We ran HSE06@PBE on GaAlN2 (Pmc2_1, #26) (in the unit cell of InAlN2) and found that its theoretical E_gap is 3.02 eV.
We ran DFT-PBE on HfGeSi2O8 (C222, #21) and found that its theoretical E_gap is 3.06 eV.
We ran DFT (r2SCAN) on Sr2AlNbO6 (P4/mmm, #123) (+1.5% [100] uniaxial strain, lateral dimensions fixed) and found that its theoretical E_gap is 0.82 eV.
When Cu2ZnO4 (I4_1/amd, #141) is calculated with hybrid DFT (HSE06), the theoretical E_gap is 2.26 eV.
We ran HSE06@PBE on ZnIn2O4 (Pnma, #62) and found that its theoretical E_gap is 2.14 eV.
We ran HSE06@PBE on α-GeSe (Pnma) (-2% biaxial strain in the (100) plane) and found that its theoretical E_gap is 0.91 eV. As measured, unstrained GeSe (orthorhombic distorted rocksalt, Pnma) has a band gap of 1.1 eV.
We ran HSE06@PBE on KAg2PS4 (I-42m, #121) (under an applied pressure of 6 GPa) and found that its theoretical E_gap is 2.00 eV. Experiment gives KAg2PS4 (I-42m) at ambient pressure a band gap of 2.92 eV (powder, optical absorption edge).
We ran HSE06@PBE on In2GeSiO7 (Cm) (-3% biaxial strain in the (001) plane) and found that its theoretical E_gap is 4.25 eV.
When MoSSe (P3m1, #156) is calculated with HSE06@PBE, the theoretical E_gap is 0.88 eV. When MoSSe (P3m1) is measured, the band gap is 1.96 eV (film, 1 layer, 13 K, scanning tunnelling spectroscopy).
We ran DFT (r2SCAN) on Mg2InGa3O8 (R-3m, #166) (biaxial ε∥ = +1.6%, (0001) plane) and found that its theoretical E_gap is 3.21 eV.
When Al2AsSb (P3m1) (on the lattice of Ga2AsSb) is calculated with DFT-PBE, the theoretical E_gap is 0.59 eV.
We ran DFT-PBE on HgS (P3221) and found that its theoretical E_gap is 1.86 eV. Experiment gives it a band gap of 2.0 eV (hexagonal, 300 K).
When Zn3SeTe2 (I-4m2) is calculated with DFT-PBE, the theoretical E_gap is 1.00 eV.
When KAs2 (Fd-3m, #227) is calculated with DFT-PBEsol, the theoretical E_gap is 0.00 eV.
We ran DFT-PBEsol on Ta6NbC7 (Immm, #71) (biaxial ε∥ = -1%, (010) plane) and found that its theoretical E_gap is 0.00 eV.
When LiBS2 (R3m, #160) (under an applied pressure of 2 GPa) is calculated with PW91, the theoretical E_gap is 0.99 eV.
When Ge3Si3N8 (Imm2, #44) (biaxial ε∥ = +2%, (001) plane) is calculated with HSE06@PBE, the theoretical E_gap is 3.17 eV.
We ran DFT (r2SCAN) on GeSi3O8 (C2, #5) ((100) biaxial strain, ε∥ = +2%, ε⊥ = 0) and found that its theoretical E_gap is 5.67 eV.
When PbF4 (I4/mmm) (at 8 GPa) is calculated with GW (G0W0 from PBE), the theoretical E_gap is 3.77 eV.
When Sr2HfPbO6 (Fm-3m, #225) is calculated with DFT-PBEsol, the theoretical E_gap is 2.59 eV.
We ran DFT-PBE on ZnPbSn2O6 (Cm, #8) and found that its theoretical E_gap is 1.98 eV.
When Cu2InGaO4 (P-3m1) (+1.2% biaxial strain in the (0001) plane) is calculated with DFT (r2SCAN), the theoretical E_gap is 0.59 eV.
We ran r2SCAN+rVV10 on B2 CoFe (Pm-3m) (at 1.5 GPa) and found that its theoretical E_gap is 0.00 eV. In experiments on CoFe (phase not stated) at ambient pressure, the band gap is 0 eV (metallic, no gap).
We ran HSE03 on CsVMo2O8 (P-3m1) and found that its theoretical E_gap is 0.00 eV.